First-principles data

Compound	Symmetry	System	measured	Method	Remark	Theoretical lowest direct bandgap [eV]
ordered Cd0.8Zn0.2S	R3m	-	-	HSE06	-	2.207
Zn5S2Se3	Imm2	+2.4% uniaxial strain along [010]	ZnS0.4Se0.6 (alloy, F-43m): band gap = 2.83 eV (film, optical transmittance)	OFR2	-	1.583
SrSc2O4 (strontium scandate)	Cmcm	-	-	r2SCAN	-	3.411
SiC (silicon carbide)	P42/mnm	-	SiC (3C, F-43m): smallest direct gap = 6.0 eV (298 K)	LDA (VWN)	-	2.771
K2AuAs	Cmcm	-	-	HSE06	-	1.586
La2O2Te	I4/mmm	+2.25% uniaxial strain along [110]	-	DD-RSH-CAM	-	3.176
Cs2KZrOH5	I4mm	+1% uniaxial strain along [100]	-	HSE06	-	3.755
Ag2 Ge1 S4 Sr1	I222	keeping the BaAg2GeS4 lattice	-	HISS+SOC	doubtful	2.715
BaB2C2	I4/mcm	-	-	r2SCANh	-	0.838
WO3 (tungsten trioxide)	Pnma	-	WO3 (P21/c): smallest direct gap = 3.5 eV (direct optical gap, photoelectrochemical)	HSE12s+SOC	doubtful	1.712
Ba1 Hf1 La2 O6	R3	keeping the SrLa2HfO6 lattice	-	RS-DDH	-	6.607
Pb5ZnSe2Te4	P3m1	-	-	r2SCAN0	-	2.232
Cd1 Ga1 S1 Sb1	R3m	-	-	HSE03	-	0.705
ThOF2 (thorium oxyfluoride)	Pmmn	-	-	HSE06	-	6.504
Si2N2O (disilicon dinitride oxide)	Cmc21	-0.8% (100) biaxial strain	-	HSE06	-	6.689
O4 Te1 Zn1	P2/c	+3.6% (010) biaxial strain	-	DD-PBE0+SOC	-	3.215